First-principles data

1. PtNi<sub>3</sub>GeSi<sub>3</sub> (Pm, no. 6): PBE atomic volume 13.5 A^3/atom
2. Ti7CN6 (R-3m): PET-MAD-S 1.6 (machine-learned potential) atomic volume 9.6 A^3/atom
3. AuAgGa<sub>2</sub> (Fm-3m, no. 225): PBEsol atomic volume 16.9 A^3/atom
4. NiFe (R-3m, no. 166): LDA atomic volume 10.3 A^3/atom; vs measured: NiFe (P4/mmm): volume = 11.49 Å³/atom (diffraction)
5. LaAuAl<sub>3</sub> (I4mm, no. 107): r²SCAN+rVV10 atomic volume 20.6 A^3/atom
6. MgCd<sub>2</sub>SSe<sub>2</sub> (Imm2, no. 44), (001) biaxial strain, ε = -2.4%: LDA atomic volume 25.4 A^3/atom
7. Mg<sub>2</sub>Cd<sub>4</sub>ZnS<sub>7</sub> (R-3m, no. 166), (0001) biaxial strain, ε = +2%: PBE atomic volume 19.8 A^3/atom
8. Ni2AsBr (P3m1), at 4 GPa: rVV10 atomic volume 18.3 A^3/atom
9. VHf3N4 (R-3m), at 1.5 GPa: PBEsol atomic volume 10.6 A^3/atom
10. zinc-blende GaAs (F-43m): r2SCAN atomic volume 22.9 A^3/atom; vs measured: volume = 22.59 Å³/atom (diffraction)
11. GeSb2Se4 (I-4m2), at 3 GPa: PET-OMAD-S (machine-learned potential) atomic volume 24.1 A^3/atom
12. ordered SrZr<sub>0.5</sub>Ti<sub>0.5</sub>O<sub>3</sub> (I4/m, no. 87), (001) biaxial strain, ε = -0.75%: MACE-MPA-0 (machine-learned potential) atomic volume 13.2 A^3/atom
13. HfW<sub>2</sub>MoSi<sub>4</sub> (Pmmm, no. 47), P = 10 GPa: PET-OMAD-S (machine-learned potential) atomic volume 14.2 A^3/atom
14. ordered In<sub>0.5</sub>Ga<sub>0.5</sub>P<sub>0.75</sub>As<sub>0.25</sub> (Pmm2, no. 25): PBEsol atomic volume 23.3 A^3/atom
15. PtAl2 (I4/mcm): PBE atomic volume 16.4 A^3/atom; vs measured: PtAl2 (Fm-3m): volume = 17.20 Å³/atom (diffraction)
16. AgCu<sub>2</sub>Sn (R3m, no. 160), P = 8 GPa: PET-MAD-S 1.6 (machine-learned potential) atomic volume 14.8 A^3/atom